Simulation summary

At the bond-order (force field) level, ZnTe [F-43m] (-0.5% biaxial strain in the (001) plane) shows a strain energy E_s of 0.292 meV per atom and a mean in-plane stress σ_∥ (positive = tensile) of -0.344 GPa.
According to DFT-PBEsol, CdGa2Se3Te [P1] (remark: doubtful) has a static ε_r of 11.7.
According to DFT-PBEsol, tetragonal ZrMo₅ [P4/mmm] has a mean density of states in a window of roughly ±0.2 eV centred on E_F of 0.592 states/eV per atom, an arithmetic mean of the Voigt and Reuss shear moduli of 99.17 GPa, an isotropic Young's modulus in the Voigt–Reuss–Hill (VRH) scheme of 260.2 GPa, a C11 of 421.0 GPa, a C12 of 145.5 GPa and a C13 of 143.5 GPa.
At the WC level, wolframite-type MgMoO₄ shows a cell volume per atom of 11.0 A^3/atom. When MgMoO4 (C2/m) is measured, the volume is 13.23 Å³/atom (293 K, diffraction).
According to r²SCAN+D3(BJ)-ATM, monoclinic MgZn₂SSe₂ [Cm] has a cell volume per atom of 22.5 A^3/atom.
According to DFT (LDA), tetragonal RbMgAgTe₂ [I4̄m2] (+1% strain applied along the [001] axis) has a cell volume per atom of 29.3 A^3/atom.
According to DFT-PBEsol, rhombohedral Zr₂AlC [R3m] (remark: without LO-TO splitting) has a highest optical phonon frequency at Γ of 587 cm⁻¹.
According to DFT-r2SCAN, monoclinic K₂BaCd₂O₄ [C2/m] has a cell volume per atom of 19.9 A^3/atom.